How well do first-principles methods describe NH4AlF4 (P42/mbc)?

Volume
- experiment: 8.12 Å³/atom (diffraction)
- calculated, r2SCAN+rVV10: 7.93 Å³/atom